First-principles data

formula & symmetry & case & lab value & functional & result \\
\hline
gallium(III) nitride (GaN) & - & +2.25% shear strain between [11-20] and [1-100] & - & DFT (PBEsol) & strain energy per atom 1.942 meV/atom; shear stress 2.431 GPa \\
orthorhombic RuIr$_2$ & Cmcm & - & - & DFT (PBEsol) & resistivity ρ at 300 K 9.7 μΩ·cm \\
AgNO3 & R-3c & - & AgNO3 (Pbca): volume 12.97 Å³/atom (diffraction) & vdW-DF2 & volume per atom 14.4 A^3/atom \\
CaMgGe2Al & I-4m2 & - & - & DFT (r2SCAN) & density of electronic states g(E) within roughly 0.2 eV on either side of the Fermi level 0.310 states/eV per atom; direction-averaged Drude plasma frequency 4.725 eV; basal-plane Drude plasma energy ħω_p 3.308 eV; ω$_p$ ∥ c 6.716 eV; (ρλ)_avg over directions 17.81 10⁻¹⁶ Ω m²; ρ$_{0λ}$ within the basal plane 34.53 10⁻¹⁶ Ω m² \\
cubic RuPtGaAl & F$\bar{4}$3m & - & - & N12 & density of electronic states g(E) within roughly 0.2 eV on either side of the Fermi level 0.379 states/eV per atom; ⟨v$_F$⟩ 4.268 10⁵ m/s; Voigt–Reuss–Hill shear modulus 62.35 GPa; VRH Young's modulus 170.2 GPa; elastic modulus C$_{11}$ 260.7 GPa; elastic modulus C$_{12}$ 183.7 GPa \\
hexagonal HfAgNiAl & P6$_3$mc & - & - & MACE-MPA-0 (machine-learned potential) & volume per atom 16.5 A^3/atom \\
monoclinic PtPd$_2$Tl & C2/m & - & - & HSE12s & calculated E$_g$ 0.00 eV \\
hexagonal Ti$_3$Ir$_2$CoAl$_3$ & P$\bar{6}$2m & - & - & BLYP & density of electronic states g(E) within roughly 0.2 eV on either side of the Fermi level 0.531 states/eV per atom; degree of spin polarisation around E$_F$ 11.97 %; largest on-site spin moment 0.457 μB \\